| formula | symmetry | system | theory | remark | result | expt. |
|---|---|---|---|---|---|---|
| rhombohedral GeTe | - | - | r2SCAN+rVV10 | - | LTC in the direction of easiest heat flow at 300 K from the phonon Boltzmann equation at the r2SCAN level 4.61 W m⁻¹ K⁻¹ | - |
| CuAu-ordered Ga$_{0.5}$Al$_{0.5}$As | #115 | temperature: 300 | r2SCAN meta-GGA | - | LTC in the direction of easiest heat flow at 300 K from the phonon Boltzmann equation at the r2SCAN level 45.21 W m⁻¹ K⁻¹; isotopically pure average lattice thermal conductivity at 300 K (r2SCAN, BTE) 43.88 W m⁻¹ K⁻¹; proportion of heat-carrying phonon scattering due to four-phonon interactions in an r2SCAN BTE calculation at 300 K 10.0 %; Λ$_{50}$ at 300 K (phonon BTE, r2SCAN) 240.9 nm; lattice thermal conductivity along the a axis at 300 K from the Boltzmann transport equation with r2SCAN 45.21 W m⁻¹ K⁻¹; r2SCAN lattice thermal conductivity κ$_L$ in the b direction at 300 K from the phonon Boltzmann equation 45.21 W m⁻¹ K⁻¹ | Ga0.5Al0.5As (alloy, F-43m): thermal conductivity 11 W/(m K) (alloy) |
| AlSi$_4$C$_4$N | #160 | temperature: 300, grain: 20 | r2SCAN+rVV10 | - | LTC in the direction of easiest heat flow at 300 K from the phonon Boltzmann equation at the r2SCAN level 289.18 W m⁻¹ K⁻¹; isotopically pure average lattice thermal conductivity at 300 K (r2SCAN, BTE) 284.51 W m⁻¹ K⁻¹; proportion of heat-carrying phonon scattering due to four-phonon interactions in an r2SCAN BTE calculation at 300 K 1.4 %; Λ$_{50}$ at 300 K (phonon BTE, r2SCAN) 253.5 nm; lattice thermal conductivity along the a axis at 300 K from the Boltzmann transport equation with r2SCAN 289.18 W m⁻¹ K⁻¹; r2SCAN lattice thermal conductivity κ$_L$ in the b direction at 300 K from the phonon Boltzmann equation 289.18 W m⁻¹ K⁻¹ | - |
| orthorhombic ZnGeN$_2$ | - | temperature: 300 | r2SCAN meta-GGA | - | LTC in the direction of easiest heat flow at 300 K from the phonon Boltzmann equation at the r2SCAN level 68.74 W m⁻¹ K⁻¹; isotopically pure average lattice thermal conductivity at 300 K (r2SCAN, BTE) 70.27 W m⁻¹ K⁻¹; proportion of heat-carrying phonon scattering due to four-phonon interactions in an r2SCAN BTE calculation at 300 K 4.0 %; Λ$_{50}$ at 300 K (phonon BTE, r2SCAN) 464.3 nm; lattice thermal conductivity along the a axis at 300 K from the Boltzmann transport equation with r2SCAN 62.58 W m⁻¹ K⁻¹; r2SCAN lattice thermal conductivity κ$_L$ in the b direction at 300 K from the phonon Boltzmann equation 64.15 W m⁻¹ K⁻¹ | - |
| Tl3InTe4 | I-42m | temperature: 300 | r2SCAN+rVV10 | - | LTC in the direction of easiest heat flow at 300 K from the phonon Boltzmann equation at the r2SCAN level 0.64 W m⁻¹ K⁻¹; isotopically pure average lattice thermal conductivity at 300 K (r2SCAN, BTE) 0.39 W m⁻¹ K⁻¹; proportion of heat-carrying phonon scattering due to four-phonon interactions in an r2SCAN BTE calculation at 300 K 27.5 %; Λ$_{50}$ at 300 K (phonon BTE, r2SCAN) 4.7 nm; lattice thermal conductivity along the a axis at 300 K from the Boltzmann transport equation with r2SCAN 0.26 W m⁻¹ K⁻¹; r2SCAN lattice thermal conductivity κ$_L$ in the b direction at 300 K from the phonon Boltzmann equation 0.26 W m⁻¹ K⁻¹ | - |
| Mg2CdAs2 | I41/acd | - | r2SCAN meta-GGA | - | LTC in the direction of easiest heat flow at 300 K from the phonon Boltzmann equation at the r2SCAN level 1.30 W m⁻¹ K⁻¹ | - |
| strontianite (SrCO$_3$) | - | - | r2SCAN meta-GGA | - | LTC in the direction of easiest heat flow at 300 K from the phonon Boltzmann equation at the r2SCAN level 3.53 W m⁻¹ K⁻¹ | - |
| ThRu$_2$P$_2$ | #154 | temperature: 300 | r2SCAN meta-GGA | - | LTC in the direction of easiest heat flow at 300 K from the phonon Boltzmann equation at the r2SCAN level 6.68 W m⁻¹ K⁻¹; isotopically pure average lattice thermal conductivity at 300 K (r2SCAN, BTE) 5.27 W m⁻¹ K⁻¹; proportion of heat-carrying phonon scattering due to four-phonon interactions in an r2SCAN BTE calculation at 300 K 2.4 %; Λ$_{50}$ at 300 K (phonon BTE, r2SCAN) 79.9 nm; lattice thermal conductivity along the a axis at 300 K from the Boltzmann transport equation with r2SCAN 4.46 W m⁻¹ K⁻¹; r2SCAN lattice thermal conductivity κ$_L$ in the b direction at 300 K from the phonon Boltzmann equation 4.46 W m⁻¹ K⁻¹ | - |
| YTaNb$_2$O$_6$ | #20 | temperature: 300 | r2SCAN meta-GGA | - | LTC in the direction of easiest heat flow at 300 K from the phonon Boltzmann equation at the r2SCAN level 25.88 W m⁻¹ K⁻¹; isotopically pure average lattice thermal conductivity at 300 K (r2SCAN, BTE) 20.42 W m⁻¹ K⁻¹; proportion of heat-carrying phonon scattering due to four-phonon interactions in an r2SCAN BTE calculation at 300 K 2.7 %; Λ$_{50}$ at 300 K (phonon BTE, r2SCAN) 70.2 nm; lattice thermal conductivity along the a axis at 300 K from the Boltzmann transport equation with r2SCAN 25.86 W m⁻¹ K⁻¹; r2SCAN lattice thermal conductivity κ$_L$ in the b direction at 300 K from the phonon Boltzmann equation 25.88 W m⁻¹ K⁻¹ | - |
| 2H-WS$_2$ | - | - | r2SCAN+rVV10 | - | LTC in the direction of easiest heat flow at 300 K from the phonon Boltzmann equation at the r2SCAN level 201.21 W m⁻¹ K⁻¹ | - |
| BaCdPbP$_2$ | #166 | temperature: 300 | r2SCAN+rVV10 | - | LTC in the direction of easiest heat flow at 300 K from the phonon Boltzmann equation at the r2SCAN level 4.71 W m⁻¹ K⁻¹; isotopically pure average lattice thermal conductivity at 300 K (r2SCAN, BTE) 3.64 W m⁻¹ K⁻¹; proportion of heat-carrying phonon scattering due to four-phonon interactions in an r2SCAN BTE calculation at 300 K 13.2 %; Λ$_{50}$ at 300 K (phonon BTE, r2SCAN) 25.0 nm; lattice thermal conductivity along the a axis at 300 K from the Boltzmann transport equation with r2SCAN 4.71 W m⁻¹ K⁻¹; r2SCAN lattice thermal conductivity κ$_L$ in the b direction at 300 K from the phonon Boltzmann equation 4.71 W m⁻¹ K⁻¹ | - |
| ZnGa2GeAs4 | I-42m | temperature: 300 | r2SCAN+rVV10 | - | LTC in the direction of easiest heat flow at 300 K from the phonon Boltzmann equation at the r2SCAN level 27.13 W m⁻¹ K⁻¹; isotopically pure average lattice thermal conductivity at 300 K (r2SCAN, BTE) 27.81 W m⁻¹ K⁻¹; proportion of heat-carrying phonon scattering due to four-phonon interactions in an r2SCAN BTE calculation at 300 K 9.4 %; Λ$_{50}$ at 300 K (phonon BTE, r2SCAN) 240.1 nm; lattice thermal conductivity along the a axis at 300 K from the Boltzmann transport equation with r2SCAN 27.04 W m⁻¹ K⁻¹; r2SCAN lattice thermal conductivity κ$_L$ in the b direction at 300 K from the phonon Boltzmann equation 27.04 W m⁻¹ K⁻¹ | - |
| BeTa$_2$SiO$_8$ | #119 | temperature: 300 | r2SCAN meta-GGA | - | LTC in the direction of easiest heat flow at 300 K from the phonon Boltzmann equation at the r2SCAN level 14.38 W m⁻¹ K⁻¹; isotopically pure average lattice thermal conductivity at 300 K (r2SCAN, BTE) 13.85 W m⁻¹ K⁻¹; proportion of heat-carrying phonon scattering due to four-phonon interactions in an r2SCAN BTE calculation at 300 K 4.2 %; Λ$_{50}$ at 300 K (phonon BTE, r2SCAN) 57.8 nm; lattice thermal conductivity along the a axis at 300 K from the Boltzmann transport equation with r2SCAN 14.38 W m⁻¹ K⁻¹; r2SCAN lattice thermal conductivity κ$_L$ in the b direction at 300 K from the phonon Boltzmann equation 14.38 W m⁻¹ K⁻¹ | - |
| w-AlN | - | temperature: 300 | r2SCAN meta-GGA | - | LTC in the direction of easiest heat flow at 300 K from the phonon Boltzmann equation at the r2SCAN level 349.28 W m⁻¹ K⁻¹; isotopically pure average lattice thermal conductivity at 300 K (r2SCAN, BTE) 337.01 W m⁻¹ K⁻¹; proportion of heat-carrying phonon scattering due to four-phonon interactions in an r2SCAN BTE calculation at 300 K 2.0 %; Λ$_{50}$ at 300 K (phonon BTE, r2SCAN) 272.8 nm; lattice thermal conductivity along the a axis at 300 K from the Boltzmann transport equation with r2SCAN 349.28 W m⁻¹ K⁻¹; r2SCAN lattice thermal conductivity κ$_L$ in the b direction at 300 K from the phonon Boltzmann equation 349.28 W m⁻¹ K⁻¹ | thermal conductivity 285 W/(m K) (295 K) |
| HgCd3GeTe6 | Cc | temperature: 300 | r2SCAN meta-GGA | - | LTC in the direction of easiest heat flow at 300 K from the phonon Boltzmann equation at the r2SCAN level 0.44 W m⁻¹ K⁻¹; isotopically pure average lattice thermal conductivity at 300 K (r2SCAN, BTE) 0.42 W m⁻¹ K⁻¹; proportion of heat-carrying phonon scattering due to four-phonon interactions in an r2SCAN BTE calculation at 300 K 16.9 %; Λ$_{50}$ at 300 K (phonon BTE, r2SCAN) 48.5 nm; lattice thermal conductivity along the a axis at 300 K from the Boltzmann transport equation with r2SCAN 0.44 W m⁻¹ K⁻¹; r2SCAN lattice thermal conductivity κ$_L$ in the b direction at 300 K from the phonon Boltzmann equation 0.40 W m⁻¹ K⁻¹ | - |
| SiS2 | I-42d | temperature: 300 | r2SCAN meta-GGA | - | LTC in the direction of easiest heat flow at 300 K from the phonon Boltzmann equation at the r2SCAN level 6.80 W m⁻¹ K⁻¹; isotopically pure average lattice thermal conductivity at 300 K (r2SCAN, BTE) 3.79 W m⁻¹ K⁻¹; proportion of heat-carrying phonon scattering due to four-phonon interactions in an r2SCAN BTE calculation at 300 K 14.2 %; Λ$_{50}$ at 300 K (phonon BTE, r2SCAN) 31.8 nm; lattice thermal conductivity along the a axis at 300 K from the Boltzmann transport equation with r2SCAN 2.23 W m⁻¹ K⁻¹; r2SCAN lattice thermal conductivity κ$_L$ in the b direction at 300 K from the phonon Boltzmann equation 2.23 W m⁻¹ K⁻¹ | - |
| Zn$_3$BeS$_4$ | #215 | temperature: 300 | r2SCAN meta-GGA | - | LTC in the direction of easiest heat flow at 300 K from the phonon Boltzmann equation at the r2SCAN level 17.96 W m⁻¹ K⁻¹; isotopically pure average lattice thermal conductivity at 300 K (r2SCAN, BTE) 19.32 W m⁻¹ K⁻¹; proportion of heat-carrying phonon scattering due to four-phonon interactions in an r2SCAN BTE calculation at 300 K 9.2 %; Λ$_{50}$ at 300 K (phonon BTE, r2SCAN) 157.2 nm; lattice thermal conductivity along the a axis at 300 K from the Boltzmann transport equation with r2SCAN 17.96 W m⁻¹ K⁻¹; r2SCAN lattice thermal conductivity κ$_L$ in the b direction at 300 K from the phonon Boltzmann equation 17.96 W m⁻¹ K⁻¹ | - |
| Al$_2$SiTe | #122 | temperature: 300 | r2SCAN+rVV10 | - | LTC in the direction of easiest heat flow at 300 K from the phonon Boltzmann equation at the r2SCAN level 16.61 W m⁻¹ K⁻¹; isotopically pure average lattice thermal conductivity at 300 K (r2SCAN, BTE) 16.87 W m⁻¹ K⁻¹; proportion of heat-carrying phonon scattering due to four-phonon interactions in an r2SCAN BTE calculation at 300 K 8.2 %; Λ$_{50}$ at 300 K (phonon BTE, r2SCAN) 195.3 nm; lattice thermal conductivity along the a axis at 300 K from the Boltzmann transport equation with r2SCAN 16.61 W m⁻¹ K⁻¹; r2SCAN lattice thermal conductivity κ$_L$ in the b direction at 300 K from the phonon Boltzmann equation 16.61 W m⁻¹ K⁻¹ | - |
| CaGeO3 perovskite | Pnma | temperature: 300, grain: 20 | r2SCAN meta-GGA | - | LTC in the direction of easiest heat flow at 300 K from the phonon Boltzmann equation at the r2SCAN level 9.56 W m⁻¹ K⁻¹; isotopically pure average lattice thermal conductivity at 300 K (r2SCAN, BTE) 9.16 W m⁻¹ K⁻¹; proportion of heat-carrying phonon scattering due to four-phonon interactions in an r2SCAN BTE calculation at 300 K 6.3 %; Λ$_{50}$ at 300 K (phonon BTE, r2SCAN) 34.3 nm; lattice thermal conductivity along the a axis at 300 K from the Boltzmann transport equation with r2SCAN 8.57 W m⁻¹ K⁻¹; r2SCAN lattice thermal conductivity κ$_L$ in the b direction at 300 K from the phonon Boltzmann equation 9.01 W m⁻¹ K⁻¹ | - |
| AgZn$_2$GaO$_4$ | #121 | - | r2SCAN meta-GGA | - | LTC in the direction of easiest heat flow at 300 K from the phonon Boltzmann equation at the r2SCAN level 3.85 W m⁻¹ K⁻¹ | - |
| LaPa$_7$O$_{19}$ | #160 | temperature: 300 | r2SCAN meta-GGA | - | LTC in the direction of easiest heat flow at 300 K from the phonon Boltzmann equation at the r2SCAN level 5.54 W m⁻¹ K⁻¹; isotopically pure average lattice thermal conductivity at 300 K (r2SCAN, BTE) 4.77 W m⁻¹ K⁻¹; proportion of heat-carrying phonon scattering due to four-phonon interactions in an r2SCAN BTE calculation at 300 K 4.4 %; Λ$_{50}$ at 300 K (phonon BTE, r2SCAN) 17.9 nm; lattice thermal conductivity along the a axis at 300 K from the Boltzmann transport equation with r2SCAN 5.54 W m⁻¹ K⁻¹; r2SCAN lattice thermal conductivity κ$_L$ in the b direction at 300 K from the phonon Boltzmann equation 5.54 W m⁻¹ K⁻¹ | - |
| Ca2BiVO6 | Cmc21 | - | r2SCAN meta-GGA | - | LTC in the direction of easiest heat flow at 300 K from the phonon Boltzmann equation at the r2SCAN level 2.45 W m⁻¹ K⁻¹ | - |
| Zn2SiS2 | R3m | temperature: 300 | r2SCAN meta-GGA | - | LTC in the direction of easiest heat flow at 300 K from the phonon Boltzmann equation at the r2SCAN level 22.99 W m⁻¹ K⁻¹; isotopically pure average lattice thermal conductivity at 300 K (r2SCAN, BTE) 22.44 W m⁻¹ K⁻¹; proportion of heat-carrying phonon scattering due to four-phonon interactions in an r2SCAN BTE calculation at 300 K 11.2 %; Λ$_{50}$ at 300 K (phonon BTE, r2SCAN) 282.0 nm; lattice thermal conductivity along the a axis at 300 K from the Boltzmann transport equation with r2SCAN 22.99 W m⁻¹ K⁻¹; r2SCAN lattice thermal conductivity κ$_L$ in the b direction at 300 K from the phonon Boltzmann equation 22.99 W m⁻¹ K⁻¹ | - |
| Bi$_2$AsS$_2$ | #12 | - | r2SCAN+rVV10 | - | LTC in the direction of easiest heat flow at 300 K from the phonon Boltzmann equation at the r2SCAN level 3.48 W m⁻¹ K⁻¹ | - |
| intermetallic Cs3AlBi2 | #14 | - | r2SCAN+rVV10 | - | LTC in the direction of easiest heat flow at 300 K from the phonon Boltzmann equation at the r2SCAN level 0.19 W m⁻¹ K⁻¹ | - |
| HgAl$_2$GeAs$_4$ | #121 | temperature: 300 | r2SCAN meta-GGA | - | LTC in the direction of easiest heat flow at 300 K from the phonon Boltzmann equation at the r2SCAN level 6.73 W m⁻¹ K⁻¹; isotopically pure average lattice thermal conductivity at 300 K (r2SCAN, BTE) 6.36 W m⁻¹ K⁻¹; proportion of heat-carrying phonon scattering due to four-phonon interactions in an r2SCAN BTE calculation at 300 K 17.8 %; Λ$_{50}$ at 300 K (phonon BTE, r2SCAN) 71.7 nm; lattice thermal conductivity along the a axis at 300 K from the Boltzmann transport equation with r2SCAN 6.73 W m⁻¹ K⁻¹; r2SCAN lattice thermal conductivity κ$_L$ in the b direction at 300 K from the phonon Boltzmann equation 6.73 W m⁻¹ K⁻¹ | - |
| ordered MgW$_{0.5}$Mo$_{0.5}$N$_2$ | #187 | temperature: 300 | r2SCAN meta-GGA | - | LTC in the direction of easiest heat flow at 300 K from the phonon Boltzmann equation at the r2SCAN level 76.51 W m⁻¹ K⁻¹; isotopically pure average lattice thermal conductivity at 300 K (r2SCAN, BTE) 66.84 W m⁻¹ K⁻¹; proportion of heat-carrying phonon scattering due to four-phonon interactions in an r2SCAN BTE calculation at 300 K 2.1 %; Λ$_{50}$ at 300 K (phonon BTE, r2SCAN) 88.6 nm; lattice thermal conductivity along the a axis at 300 K from the Boltzmann transport equation with r2SCAN 76.51 W m⁻¹ K⁻¹; r2SCAN lattice thermal conductivity κ$_L$ in the b direction at 300 K from the phonon Boltzmann equation 76.51 W m⁻¹ K⁻¹ | - |
| PaCoGe | F-43m | temperature: 300 | r2SCAN meta-GGA | - | LTC in the direction of easiest heat flow at 300 K from the phonon Boltzmann equation at the r2SCAN level 2.07 W m⁻¹ K⁻¹; isotopically pure average lattice thermal conductivity at 300 K (r2SCAN, BTE) 2.08 W m⁻¹ K⁻¹; proportion of heat-carrying phonon scattering due to four-phonon interactions in an r2SCAN BTE calculation at 300 K 10.0 %; Λ$_{50}$ at 300 K (phonon BTE, r2SCAN) 9.6 nm; lattice thermal conductivity along the a axis at 300 K from the Boltzmann transport equation with r2SCAN 2.07 W m⁻¹ K⁻¹; r2SCAN lattice thermal conductivity κ$_L$ in the b direction at 300 K from the phonon Boltzmann equation 2.07 W m⁻¹ K⁻¹ | - |
| Tl2Ca2Pb2Mg3Ge4S16 | I-42d | temperature: 300 | r2SCAN meta-GGA | - | LTC in the direction of easiest heat flow at 300 K from the phonon Boltzmann equation at the r2SCAN level 0.45 W m⁻¹ K⁻¹; isotopically pure average lattice thermal conductivity at 300 K (r2SCAN, BTE) 0.42 W m⁻¹ K⁻¹; proportion of heat-carrying phonon scattering due to four-phonon interactions in an r2SCAN BTE calculation at 300 K 16.7 %; Λ$_{50}$ at 300 K (phonon BTE, r2SCAN) 11.2 nm; lattice thermal conductivity along the a axis at 300 K from the Boltzmann transport equation with r2SCAN 0.41 W m⁻¹ K⁻¹; r2SCAN lattice thermal conductivity κ$_L$ in the b direction at 300 K from the phonon Boltzmann equation 0.41 W m⁻¹ K⁻¹ | - |
| Al2SnO5 | Cm | temperature: 300, grain: 1 | r2SCAN meta-GGA | - | LTC in the direction of easiest heat flow at 300 K from the phonon Boltzmann equation at the r2SCAN level 38.78 W m⁻¹ K⁻¹; isotopically pure average lattice thermal conductivity at 300 K (r2SCAN, BTE) 24.09 W m⁻¹ K⁻¹; proportion of heat-carrying phonon scattering due to four-phonon interactions in an r2SCAN BTE calculation at 300 K 4.5 %; Λ$_{50}$ at 300 K (phonon BTE, r2SCAN) 67.1 nm; lattice thermal conductivity along the a axis at 300 K from the Boltzmann transport equation with r2SCAN 14.58 W m⁻¹ K⁻¹; r2SCAN lattice thermal conductivity κ$_L$ in the b direction at 300 K from the phonon Boltzmann equation 38.78 W m⁻¹ K⁻¹ | - |
| Mg$_3$Ge$_2$Te$_6$ | #163 | temperature: 300 | r2SCAN meta-GGA | - | LTC in the direction of easiest heat flow at 300 K from the phonon Boltzmann equation at the r2SCAN level 1.54 W m⁻¹ K⁻¹; isotopically pure average lattice thermal conductivity at 300 K (r2SCAN, BTE) 1.32 W m⁻¹ K⁻¹; proportion of heat-carrying phonon scattering due to four-phonon interactions in an r2SCAN BTE calculation at 300 K 7.8 %; Λ$_{50}$ at 300 K (phonon BTE, r2SCAN) 26.0 nm; lattice thermal conductivity along the a axis at 300 K from the Boltzmann transport equation with r2SCAN 1.54 W m⁻¹ K⁻¹; r2SCAN lattice thermal conductivity κ$_L$ in the b direction at 300 K from the phonon Boltzmann equation 1.54 W m⁻¹ K⁻¹ | - |
| ScCr(BO$_3$)$_2$ | #148 | temperature: 300 | r2SCAN meta-GGA | without scattering by spins | LTC in the direction of easiest heat flow at 300 K from the phonon Boltzmann equation at the r2SCAN level 26.18 W m⁻¹ K⁻¹; isotopically pure average lattice thermal conductivity at 300 K (r2SCAN, BTE) 24.64 W m⁻¹ K⁻¹; lattice thermal conductivity along the a axis at 300 K from the Boltzmann transport equation with r2SCAN 26.18 W m⁻¹ K⁻¹; r2SCAN lattice thermal conductivity κ$_L$ in the b direction at 300 K from the phonon Boltzmann equation 26.18 W m⁻¹ K⁻¹; κ$_L$ along c at 300 K (r2SCAN-BTE) 20.79 W m⁻¹ K⁻¹ | - |